First-principles data

crystal & space group & case & experiment & functional & remark & workfunction [eV] \\
\hline
Ti₂Ag & I4/mmm, no. 139 & (001) face, thickness t = 18.1 Å & - & WC & - & 3.5 \\
O1-CoO₂ & P3̄m1, no. 164 & ultrathin sheet, number of layers: 1 & - & vdW-DF-cx & - & 7.7 \\
K₂Sn₂CTe & P3m1, no. 156 & (112̄0) face, thickness t = 5.7 Å & - & DFT-PBEsol & - & 2.1 \\
TiPtSi2 & Pmn21 & (100) surface, 4.0 Å film & - & DFT-r2SCAN & - & 4.7 \\
PdSn4 & Ccce & (110) surface, 5.6 Å film & - & DFT-PBEsol & - & 4.4 \\
IrNiGeSi & Pmm2, no. 25 & (110) face, thickness t = 9.1 Å & - & DFT (LDA) & - & 5.1 \\
Bi2Te3-type In₂Te₃ & - & ultrathin sheet, 3 monolayers & - & DFT (LDA) & - & 5.4 \\
B2 TiCo & - & (110) face, thickness t = 4.2 Å & - & DFT-PBE & - & 4.0 \\
ZrAgGe & I4/mmm & (001) surface, 21.5 Å film & - & DFT-PBEsol & - & 3.6 \\
TiCrP & P6̄2m, no. 189 & (101̄0) face, thickness t = 16.6 Å & - & DFT (LDA) & doubtful & 3.9 \\
TaCo₃ & R3̄m, no. 166 & (0001) face, thickness t = 4.1 Å & - & DFT-r2SCAN & - & 4.9 \\
TiTaO₄ & Cmmm, no. 65 & (010) face, thickness t = 6.7 Å & - & DFT-PBEsol & - & 4.0 \\
hcp Zr & - & (101̄0) face, thickness t = 11.0 Å & Zr (P63/mmc): work function = 4 eV (approximate mid-value of reported values) & RPBE & - & 3.7 \\
MoPAs & Cmc2₁, no. 36 & (010) face, thickness t = 11.6 Å & - & DFT-r2SCAN & - & 4.9 \\
SiGeS₂Se₂ & - & ultrathin sheet & - & PBE+D3 & doubtful: the k-mesh, or the interpolation on it, may be too coarse & 5.4 \\
AlAs & - & (001) thin film, around 8 Å in thickness & - & DFT-PBEsol & - & 4.8 \\
C40 NbSi₂ & - & (0001) face, thickness t = 6.6 Å & NbSi2 (P6222): work function = 4.18 eV (298 K) & DFT-PBEsol & - & 4.1 \\
NiCuAl & P3m1, no. 156 & (112̄0) face, thickness t = 5.3 Å & - & DFT-PBE & - & 4.1 \\
fcc Pd & - & (110) face, thickness t = 11.0 Å & work function = 5.2 eV ((110) face) & optB88-vdW & - & 5.0 \\
TaW & Cmm2, no. 35 & (010) face, thickness t = 6.9 Å & - & DFT-PBEsol & - & 4.9 \\
Cu₃Sn & P6₃/mmc, no. 194 & (0001) face, thickness t = 8.5 Å & - & DFT-PBEsol & doubtful & 4.6 \\
C11b Cr₂Al & I4/mmm, no. 139 & (100) face, thickness t = 7.3 Å & - & RPBE & doubtful & 3.7 \\
Ta & Im-3m & (001) surface, 11.5 Å film & work function = 4.15 eV (single crystal, (001) face) & DFT-PBE & - & 3.8 \\
HfTa2Si6 & C222 & (001) surface, 19.9 Å film & - & DFT-PBE & - & 4.1 \\